DFT results

When monoclinic AlAsIn2N2 in Pm is calculated with PET-OMat-S (machine-learned potential) (remark: without LO-TO splitting), the highest zone-center phonon is 602 cm-1. We ran PBEsol on tetragonal LiO4PZn in I-4 and found that its volume is 11.9 Å³/atom. In experiments on LiO4PZn (Cc), the volume is 12.02 Å³/atom (diffraction). We ran Tersoff (force field) on rhombohedral ordered Ge0.1Si0.9 in R3m and found that its lowest optical phonon at the zone centre (negative if imaginary) is 78.94 cm⁻¹. When orthorhombic ordered Hf0.25Zr0.75Si in Pmmm is calculated with PBE, the volume is 18.2 Å³/atom. When NaAgSe in I4/mmm is calculated with LAK (remark: doubtful: the cell isn't fully relaxed), the formation energy is -0.72 eV/atom. When cubic perovskite Br3KPb is calculated with r2SCAN, the volume is 41.5 Å³/atom. We ran PET-MAD-S 1.6 (machine-learned potential) on Zr3Si3N8 in P-6 and found that its volume is 13.6 Å³/atom. When monoclinic HfPtSe4 in P2/m ((100) in-plane biaxial strain of -1.2%) is calculated with PBE+D3(BJ), the longest distance from Se to its first shell of neighbours is 2.659 Å and the strain normal to the (100) plane is 1.050 %. We ran PBE on MnFeAs in P4/nmm (+1.5% biaxial strain in the (001) plane, other dimensions held) and found that its density of states within about 0.4 eV of the Fermi level is 0.735 states/eV per atom and its largest spin moment on one atom is 3.197 μB. Measurements on unstrained MnFeAs (Cu2Sb type, P4/nmm) find an ordered moment of 3.6 μB (for Mn, M(II) site, mainly Mn). We ran PBE on a sheet of NiCl2 (on the lattice of ZnCl2) and found that its lowest optical phonon at the zone centre (negative if imaginary) is 155.3 cm⁻¹. When orthorhombic Hf2O8SnZr in Pmm2 is calculated with SevenNet-0 (machine-learned potential) (remark: without LO-TO splitting), the highest zone-center phonon is 658 cm-1. When rhombohedral LiSe2V in R-3m (at a pressure of 2 GPa) is calculated with PET-OMat-S (machine-learned potential), the volume is 17.9 Å³/atom.